Calculated properties

Compound, Symmetry, System, Theory, Remark, Result, measured
ordered In0.75Ga0.25Te, R-3m, -, PBEsol, -, density of states within about 0.2 eV of the Fermi energy 0.399 states/eV per atom; Hill-averaged shear modulus GH 18.37 GPa; Young's modulus E in the Hill approximation 48.96 GPa; elastic constant C11 73.20 GPa; elastic constant C12 33.68 GPa; elastic constant C13 39.59 GPa, -
Ni2PtSi3, R3m, -, N12, -, density of states within about 0.4 eV of the Fermi energy 0.411 states/eV per atom, -
ordered SrMg0.8Zn0.2, P4/mmm, "(101) face, 11.9-Å-thick slab", HSE06, doubtful: it includes the strain energy of another functional's geometry, surface energy per unit area 0.58 J m-2, -
RhMg2Ca, Pnma, -, r2SCAN, -, density of states within about 0.4 eV of the Fermi energy 0.462 states/eV per atom, -
PbFCl-type BaFCl, -, "(100) face, 8.7-Å-thick slab", HSE06, -, calculated E_gap 6.24 eV, -
ZnMg5O6, P-4m2, "(110) face, 11.9-Å-thick slab", HSEsol, -, electron affinity 2.69 eV, -
GaIn2P3, Pmn21, "neutral antisite phosphorus on the indium sublattice (site 1 of 2), 24-atom cell, chemical potentials of the pure elements", r2SCAN, -, formation energy E_f 2.63 eV, -
Zn2CuPdBa4, P-6m2, "gallium at the zinc position (next to 3 Pd), 1/8 substitution", HSE06, -, density of states within about 0.4 eV of the Fermi energy 0.734 states/eV per atom, -
Al4NiPtIr2, P4mm, "cobalt at the iridium position (8-fold site), 1/8 substitution", LDA, doubtful: it includes the strain energy of another functional's geometry, substitution energy E_sub 0.63 eV, -
Al2BaO4, P6322, "zirconium at the aluminum position, 1/12 substitution", PBE0, -, calculated largest eigenvalue gap in the neighborhood of the Fermi level 4.036 eV; calculated HOMO-LUMO gap 1.819 eV; net magnetic moment of the simulation cell (spin only) 1 Bohr magnetons; largest local spin magnetic moment μ_spin 0.058 Bohr magnetons, undoped Al2BaO4 (P63): band gap = 5.8 eV (approximate)
Pt3Pd7, C2/m, "(100) surface, 13.7 Å film", LDA, -, work function Φ 5.22 eV, -
BaH2I2O7, C2/c, "sulfur at the oxygen position (site 4 of 4), 1/14 substitution", DD-RSH-CAM, -, calculated largest eigenvalue gap in the neighborhood of the Fermi level 5.130 eV; calculated HOMO-LUMO gap 5.130 eV, -
AuNiTaTi, P4mm, -, PET-OMat-S (machine-learned potential), -, bulk elastic modulus 169 GPa, -
Ni4PdSc, F-43m, -, HSE06, -, density of states within about 0.4 eV of the Fermi energy 0.665 states/eV per atom, -
Ga6ZnMg5, Immm, "indium at the magnesium position (site 1 of 3), 1/15 substitution", GAM, -, density of states within about 0.4 eV of the Fermi energy 0.367 states/eV per atom, -
IrRu2Sc3, -, "(10-10) surface slab, t_film ≈ 8 Å, surface ∥ parent {211}_cubic", PBEsol, -, density of states within about 0.2 eV of the Fermi energy 0.709 states/eV per atom, -
Y2Mo2O7, Fd-3m, -, r2SCAN, -, unit-cell parameter a 10.27 Å, a = 10.23 Å (diffraction)
Sn6S2SeTe3, C2/m, "(010) surface, 19.3 Å film", LAK, -, work function Φ 3.94 eV, -
ordered LaTa2Si0.5Ge1.5C, I4mm, -, r2SCAN, -, density of states within about 0.4 eV of the Fermi energy 0.510 states/eV per atom; mixing enthalpy with respect to P4/mmm LaTa2Si2C and P4/mmm LaTa2Ge2C -1.321 meV/atom, -
PoGa2Se4, I4/m, -, OFR2, -, effective mass of electrons 0.27 mₑ, -
GaZnTiHf, I-4m2, -, PET-OMAD-S (machine-learned potential), -, elastic constant C44 85.66 GPa; Poisson's ratio νH in the Hill approximation 0.300; polycrystalline longitudinal sound velocity 4.497 km s⁻¹; transverse sound velocity vt of the polycrystalline aggregate 2.402 km s⁻¹; Debye temperature from elastic constants 315.1 K, -
AuPSe4, P-1, -, HSE06+D3(BJ), -, calculated largest eigenvalue gap in the neighborhood of the Fermi level 1.519 eV; calculated HOMO-LUMO gap 1.519 eV, -
Nb2C, Pnma, -, vdW-DF3-opt1, -, average volume per atom 13.9 Å^3/atom, -
Pd7Ti, I4/mmm, -, PET-OMAD-S (machine-learned potential), -, Hill-averaged shear modulus GH 66.65 GPa; Young's modulus E in the Hill approximation 179.3 GPa; elastic constant C11 245.8 GPa; elastic constant C12 162.3 GPa; elastic constant C13 167.6 GPa; elastic constant C33 249.8 GPa, -
Cu4WNb3Ti4, I4mm, -, PBEsol, -, bulk elastic modulus 163 GPa, -
MgZn2O3, I4/mmm, "Al substituting for Zn, 25% Al", r2SCAN, -, calculated largest eigenvalue gap in the neighborhood of the Fermi level 1.272 eV; calculated HOMO-LUMO gap 0.000 eV, "MgZn2O3 (alloy, P63mc): band gap = 3.99 eV (film, optical transmission)"
PtHgCl6, C2/m, "freestanding sheet, 3L", LDA, -, electron affinity 5.63 eV, -
Ga3AgAu4Sr2, C222, "zinc at the gallium position (4-fold site), 1/9 substitution", r2SCAN, -, substitution energy E_sub 0.21 eV, -
HfCaBr6, Pmma, -, r²SCAN+D3(BJ), -, bulk elastic modulus 25 GPa, -
AgZrHf2N, P4/mmm, "neutral antisite hafnium on the zirconium sublattice, 30-atom cell, chemical potentials of the pure elements", r2SCAN, -, formation energy E_f 0.11 eV, -
Ge2Si13As, P1, far pair, GFN1-xTB (tight binding), -, defect–defect interaction energy (negative if attractive) 0.141 eV, -
PbLa2I2, P-3m1, -, r²SCAN+D3(BJ), -, unit-cell parameter a 4.655 Å; c lattice constant 10.88 Å, -